r2SCAN+rVV10 run on Na₂Mg₃Cl₈ [R3̄m, no. 166] finished: density = 2.24 g/cm³, energy above competing phases = 3 meV/atom, cohesive energy = 3.60 eV/atom
PBE+U run on CrAsO4 [P-421m] finished: density = 5.31 g/cm³
DFT-PBE run on Rb₂PdI₂Br₄ [I4/mmm, no. 139] finished: volume = 36.4 Å³/atom; vs experiment: volume 35.45 Å³/atom (diffraction)
DFT-r2SCAN run on Pb2ZnF6 [R-3] finished: net moment = 0.00 μB/atom
r2SCAN+rVV10 run on AgRuF₆ [P4₂/mcm, no. 132] finished: density = 5.00 g/cm³, energy above competing phases = -80 meV/atom, cohesive energy = 3.75 eV/atom
r2SCAN+U run on Sr₂FeHfO₆ [I4̄c2, no. 120] finished: largest atomic moment = 3.35 μB
r2SCAN+rVV10 run on PtCuAl₃ [P3m1, no. 156] finished: volume = 15.3 Å³/atom
DFT-r2SCAN run on HgNpO₄ [Cmmm, no. 65] finished: energy of formation = -2.12 eV/atom